Calculated properties

* WC-type VN (P-6m2, No. 187), +3% [1-100] uniaxial strain: SevenNet-l3i5 (machine-learned potential) atomic volume 8.7 A^3/atom; vs lab value: unstrained VN (Fm-3m): volume 8.82 Å³/atom (293 K, diffraction)
* Hg3S2Se (P3m1, No. 156), at a pressure of 2 GPa: DFT-LDA (remark: without LO-TO splitting) maximum zone-center phonon frequency (no LO-TO splitting) 293 cm⁻¹
* ordered SnS0.5Se0.5, isolated sheet: GGA-PBE (remark: doubtful) electron effective mass m* 0.16 m₀
* scheelite NaReO4: SevenNet-l3i5 (machine-learned potential) VRH shear modulus G 9.97 GPa, Hill Young's modulus EH 26.21 GPa, elastic stiffness constant C11 43.30 GPa, elastic stiffness constant C12 9.05 GPa, elastic stiffness constant C13 17.40 GPa, elastic stiffness constant C33 38.41 GPa
* ordered Hf0.25Zr0.75O2 (Cmmm, No. 65), at the lattice parameters of HfTi3O8: GGA-PBEsol (remark: doubtful) electron effective mass m* 0.65 m₀
* CuGe4Se2Te3 (Cm): PET-MAD-S 1.6 (machine-learned potential) lowest Γ-point phonon frequency excluding acoustic modes (imaginary reported as negative) 16.68 cm⁻¹
* AgCd3VO6 (R-3c): r2SCAN meta-GGA largest atomic spin magnetic moment 0.000 μ_B
* t-Te, +1.5% [1-100] uniaxial strain: GGA-PBEsol atomic volume 32.3 A^3/atom; vs lab value: unstrained Te (P3121): volume 34.00 Å³/atom (diffraction)
* In4PAs2Sb (P3m1, No. 156), P3m1 chemical order, 20% hetero-pairs: PET-MAD-S 1.6+D3(BJ) (machine-learned potential) atomic volume 28.8 A^3/atom
* ordered Al0.5Ga0.5P (P-4m2, No. 115), -1.5% [110] uniaxial strain: DFT-LDA lowest Γ-point phonon frequency excluding acoustic modes (imaginary reported as negative) 115.4 cm⁻¹
* HfSi3C4 (P3m1, No. 156): GGA-PBE atomic volume 11.9 A^3/atom
* WMo2N3 (P-3m1, No. 164), [1-100] axis strained by -3%, remaining dimensions unchanged: GGA-PBEsol (remark: doubtful) strain energy Es 19.35 meV/atom
* ScIn2AlO6 (R3, No. 146): MACE-MPA-0 (machine-learned potential) (remark: without LO-TO splitting) maximum zone-center phonon frequency (no LO-TO splitting) 628 cm⁻¹
* NbMnCo3Cu3 (P-4m2): SevenNet-l3i5 (machine-learned potential) VRH shear modulus G 38.24 GPa, Hill Young's modulus EH 104.0 GPa, elastic stiffness constant C11 174.9 GPa, elastic stiffness constant C12 148.4 GPa, elastic stiffness constant C13 92.77 GPa, elastic stiffness constant C33 135.0 GPa
* NbWS3Se (P3m1, No. 156), -1.2% (0001) biaxial strain: PBE+D3(BJ) atomic volume 18.2 A^3/atom
* PbSnSbBi (R3m, No. 160), at the lattice parameters of PbSnAsBi: GGA-PBE density of states within about 0.2 eV of the Fermi energy 0.502 states/eV per atom, average vF 6.031 10⁵ m/s